Computed values

## InAlN2 (Pmn21)
GGA-PBE results
effective mass of electrons: 0.17 m0

## PtHgPb (Imma)
LDA results
average DOS within approximately ±0.2 eV of the Fermi level: 0.415 states/eV per atom

## monoclinic ordered Ta0.75Nb0.25NO (Cm)
r²SCAN results
volume per atom: 13.5 Å^3/atom

## tetragonal Tl4PtNiH4 (P4/mmm)
GGA-PBE results
average DOS within approximately ±0.2 eV of the Fermi level: 0.224 states/eV per atom

## CsAu2Br3 (Cmcm)
GGA-PBE results
effective mass of electrons: 0.43 m0

## In4Se3S (P3m1), -2% biaxial strain in the (0001) plane
PBE+D3(BJ) results
unit-cell edge length a: 3.915 Å
c-axis length: 16.84 Å
crystallographic density Dx: 5.410 g/cm3
average nearest-neighbor distance ⟨dNN⟩: 2.612 Å
minimum first-shell distance around Se: 2.633 Å
longest Se–neighbour distance in the first coordination sphere: 2.636 Å

## orthorhombic TaW2 (Fmmm), -2.4% biaxial strain in the (001) plane
GGA-PBE results
volume per atom: 16.3 Å^3/atom

## corundum-type divanadium trioxide (R-3c), +3% uniaxial strain along [0001], other dimensions held
GGA-PBE results
largest on-site spin moment: 1.084 Bohr magnetons
strain energy per atom: 10.05 meV/atom
σ_uniaxial (tensile > 0): 11.32 GPa
expt.: unstrained V2O3 (R-3c): ordered moment 1.2 μB (for V)

## BaPbSn2O6 (P4/mmm), +3.6% shear strain between [100] and [001]
GGA-PBEsol results
strain energy per atom: 4.761 meV/atom
tangential stress: 3.066 GPa

## PbTe (P63/mmc)
GFN1-xTB (tight binding) results
lowest q = 0 optical phonon frequency ν_opt (minus sign if imaginary): 58.21 cm^-1

## monoclinic ordered Ta0.25Nb0.75As0.5Sb0.5 (Cm)
PET-OMat-S (machine-learned potential) results
arithmetic mean of the Voigt and Reuss shear moduli: 73.43 GPa
modulus of elasticity (Hill average): 188.5 GPa

## tetragonal Ag2Li4BiSb (P4/nmm)
GGA-PBEsol results
unit-cell edge length a: 4.333 Å
c-axis length: 15.11 Å
crystallographic density Dx: 6.723 g/cm3
average nearest-neighbor distance ⟨dNN⟩: 2.862 Å
minimum first-shell distance around Bi: 2.906 Å
longest Bi–neighbour distance in the first coordination sphere: 3.064 Å

## HfZrC2 (P4/mmm), -1.2% uniaxial strain along [001]
PET-MAD-S 1.6 (machine-learned potential) results
remark: without LO-TO splitting
highest phonon wavenumber at q = 0 (without LO–TO splitting): 554 cm^-1

## tetragonal ordered Zr0.5Ti0.5N (P4/mmm)
r²SCAN results
volume per atom: 11.0 Å^3/atom

## tetragonal CaAl2ZrO6 (P4/mmm)
SCAN results
volume per atom: 9.7 Å^3/atom

## monoclinic ordered Sn0.125Si0.875C (Cm)
GGA-PBEsol results
mh* (harmonic average over directions): 0.648 m0

## orthorhombic BiPO4 (bismuth orthophosphate) (Cmcm)
r²SCAN results
volume per atom: 13.4 Å^3/atom
expt.: BiPO4 (P21/m): volume 13.44 Å³/atom (diffraction)

## SnSi7Ge8 (P-4m2), +4.5% shear strain between [001] and [100]
GGA-PBEsol results
strain energy per atom: 8.758 meV/atom
tangential stress: 2.801 GPa

## Ge3Si7 (Cm), +2% biaxial strain in the (100) plane
GFN1-xTB (tight binding) results
volume per atom: 23.2 Å^3/atom

## orthorhombic Nb3Al5 (Pmmm)
GGA-PBE results
volume per atom: 16.4 Å^3/atom

## rhombohedral Sb3As (R-3m), +1.5% biaxial strain in the (0001) plane
GGA-PBE results
unit-cell edge length a: 8.640 Å
c-axis length: 11.19 Å
crystallographic density Dx: 6.062 g/cm3
average nearest-neighbor distance ⟨dNN⟩: 2.779 Å
minimum first-shell distance around As: 2.779 Å
longest As–neighbour distance in the first coordination sphere: 2.779 Å

## trigonal ordered In0.5Ga0.5Sb (P3m1)
GGA-PBE results
remark: without LO-TO splitting
highest phonon wavenumber at q = 0 (without LO–TO splitting): 200 cm^-1

## monoclinic ordered Sc0.25In0.5Ga0.25N (Cm), at 5 GPa
HSE06 results
calculated Eg^dir: 2.252 eV

## InB2N3 (Cmc21), -1.5% biaxial strain in the (100) plane
PBE0@PBE results
calculated Eg^dir: 3.207 eV

## orthorhombic CdB4Ga (Pmmm)
PET-MAD-S 1.6 (machine-learned potential) results
lowest q = 0 optical phonon frequency ν_opt (minus sign if imaginary): -51.18 cm^-1

## C14 YOs2, -4.5% biaxial strain in the (0001) plane
LDA results
average DOS within approximately ±0.4 eV of the Fermi level: 0.689 states/eV per atom
strain energy per atom: 100.7 meV/atom
average in-plane stress (tensile positive): -23.19 GPa

## Ga3Te2Se, nanosheet
PBE0@PBE results
calculated Eg^dir: 2.712 eV

## cubic La3GdPt4Bi4 (P-43m), -0.75% uniaxial strain along [001]
r²SCAN results
net magnetic moment μ: 0.59 μB/atom

## ordered MoS1.5Se0.5, nanosheet
SCAN results
effective mass of electrons: 0.44 m0

## CdZn3S2Se2 (P3m1), -1.2% biaxial strain in the (0001) plane
SevenNet-l3i5 (machine-learned potential) results
volume per atom: 23.0 Å^3/atom

## PtCu5 (Cmmm), +1% uniaxial strain along [001]
r²SCAN results
longest Pt–neighbour distance in the first coordination sphere: 2.614 Å
strain averaged over the two transverse directions: -0.392 %

## tetragonal Ge2Si (I4/mmm)
GFN1-xTB (tight binding) results
remark: doubtful: it relaxed to a cell whose proportions differ from the given one's by over 8%
volume per atom: 21.3 Å^3/atom